Calculated properties

crystal & symmetry & case & functional & remark & result & observed \\
\hline
TaN (tantalum mononitride) & P6$_3$/mmc & - & MACE-MPA-0 (machine-learned potential) & - & ΔH$_f$ -1.00 eV atom⁻¹ & TaN (phase not stated): formation enthalpy = -242.62 kJ/mol (298 K) \\
AlBNSb & P-6m2 & - & PBE+D3(BJ) & doubtful & lowest q = 0 optical phonon frequency ν$_{opt}$ (minus sign if imaginary) -255.4 cm-1 & - \\
AgAl$_5$S$_8$ (silver aluminum sulfide) & F$\bar{4}$3m & - & PET-MAD-S 1.6 (machine-learned potential) & - & ΔH$_f$ -1.15 eV atom⁻¹ & - \\
WMoTe$_4$ (tungsten molybdenum telluride) & - & freestanding sheet & PBE0 & - & computed E$_{gap}$ 2.17 eV & - \\
GeSc$_2$Te$_4$ & Cmme & - & PET-OMat-S (machine-learned potential) & - & ΔH$_f$ -0.81 eV atom⁻¹ & - \\
ScTe & P63/mmc & - & PET-OMat-S (machine-learned potential) & - & V/N 25.6 Å^3/atom & volume = 24.71 Å³/atom (293 K, diffraction) \\
YSc$_2$In$_2$N$_5$ (yttrium scandium indium nitride) & R3m & (0001) in-plane biaxial strain of +2.4% & LDA & - & reciprocal of the direction-averaged inverse hole effective mass 0.611 m_0; average in-plane normal stress (+ tensile, − compressive) 9.660 GPa & - \\
BaTi$_3$O$_6$ (barium titanium oxide) & R32 & - & PBEsol & - & ΔH$_f$ -2.87 eV atom⁻¹ & - \\